{"compound": "cubic gallium(III) antimonide", "method": "MS2", "computed smallest direct gap [eV]": 0.434, "measured": "band gap 0.81 eV (zinc blende, 0 K, low-temperature photoluminescence)"}
{"compound": "ordered Cd0.5Zn0.5S", "space_group": "P3m1, no. 156", "system": "+1.5% biaxial strain in the (11-20) plane", "method": "GLLB-SC", "computed smallest direct gap [eV]": 2.494}
{"compound": "half-Heusler TaFeSb", "space_group": "F-43m, no. 216", "system": "+1% biaxial strain in the (001) plane, other dimensions held", "method": "PBEsol", "computed smallest direct gap [eV]": 1.488}
{"compound": "Ti3SiO8", "space_group": "C2/m, no. 12", "method": "HSE06", "computed smallest direct gap [eV]": 2.996}